DFT results

Experiment gives ZnV2O4 (Fd-3m) a volume of 10.62 Å³/atom (diffraction).
Task: estimate the r2SCAN meta-GGA result for ZnV2O4 (Fd-3m).
Answer: volume 10 Å³/atom

When Hf2Ag3F14 (C2/m) is measured, the volume is 14.76 Å³/atom (diffraction).
Task: estimate the r2SCAN meta-GGA result for Hf₂Ag₃F₁₄ (#2).
Answer: volume 15 Å³/atom

Measurements on ZrO (Fm-3m) find a volume of 12.33 Å³/atom (diffraction).
Task: estimate the r2SCAN meta-GGA result for rock-salt zirconium monoxide.
Answer: volume 12 Å³/atom

Task: estimate the r2SCANh result for Ag7Cd4NiGe4S16 (P1).
Answer: volume 23 Å³/atom

Q: What does r2SCANh give for In2MoO6 (P42/mnm)?
A: The volume is 12 Å³/atom.

In the lab, OsCaBa2O6 (Fm-3m) shows a volume of 14.60 Å³/atom (diffraction).
Q: What does r2SCAN meta-GGA give for OsCaBa₂O₆ (#225)?
A: The volume is 15 Å³/atom.

Q: What does r2SCAN meta-GGA give for CsZn₄B₃O₉ (#13)?
A: The volume is 13 Å³/atom.

Measurements on AuGa2 (Fm-3m) find a volume of 18.57 Å³/atom (diffraction).
Task: estimate the r2SCAN meta-GGA result for AuGa2 (Fm-3m).
Answer: volume 19 Å³/atom

As measured, BaZn2Si2O7 (Cmc21) has a volume of 13.93 Å³/atom (diffraction).
Task: estimate the r2SCAN meta-GGA result for BaZn2Si2O7 (Cmcm).
Answer: volume 14 Å³/atom

Q: What does r2SCAN meta-GGA give for Ca3Al2Ge2 (Immm)?
A: The volume is 25 Å³/atom.

Q: What does r2SCANh give for Rb₄YBiI₁₀O₃₀ (#5)?
A: The volume is 17 Å³/atom.

Q: What does r2SCAN meta-GGA give for Pt₃CaLi₂ (#191)?
A: The volume is 17 Å³/atom.

Q: What does r2SCAN meta-GGA give for Fe₂LaGe₂ (#139)?
A: The volume is 18 Å³/atom.

Experimentally, MoBi2O6 (Pca21) has a volume of 13.59 Å³/atom (diffraction).
Task: estimate the HSE06 hybrid DFT result for MoBi₂O₆ (#41).
Answer: volume 14 Å³/atom

In experiments on Ca3Mn2O7 (Cmc21), the volume is 11.10 Å³/atom (298 K, diffraction).
Task: estimate the r2SCAN+U result for Ca3Mn2O7 (Cmc21).
Answer: volume 11 Å³/atom

When Na4Ti5O12 (P3) is measured, the volume is 11.15 Å³/atom (295 K, diffraction).
Task: estimate the r2SCAN meta-GGA result for Na4Ti5O12 (P-3).
Answer: volume 11 Å³/atom

Measurements on ScNaGe2O6 (C2/c) find a volume of 12.38 Å³/atom (293 K, diffraction).
Q: What does r2SCAN meta-GGA give for ScNaGe₂O₆ pyroxene?
A: The volume is 12 Å³/atom.

Task: estimate the r2SCAN meta-GGA result for Nb₂TaC₂ (#71).
Answer: volume 13 Å³/atom

Task: estimate the rev-vdW-DF2 result for BiSbTe₃ (#160).
Answer: volume 34 Å³/atom

Q: What does r2SCAN+rVV10 give for Mo₆InSe₄S₄ (#1)?
A: The volume is 20 Å³/atom.

Q: What does HSE06 hybrid DFT give for Bi₁₆O₄₀S₇Se (#1)?
A: The volume is 15 Å³/atom.

Task: estimate the HSE06+D3 result for CuAlTe2 (I-42d).
Answer: volume 26 Å³/atom

Task: estimate the r2SCAN+rVV10 result for La₄AsTe₃ (#65).
Answer: volume 33 Å³/atom

Task: estimate the r2SCAN meta-GGA result for GaCa₄Li (#216).
Answer: volume 34 Å³/atom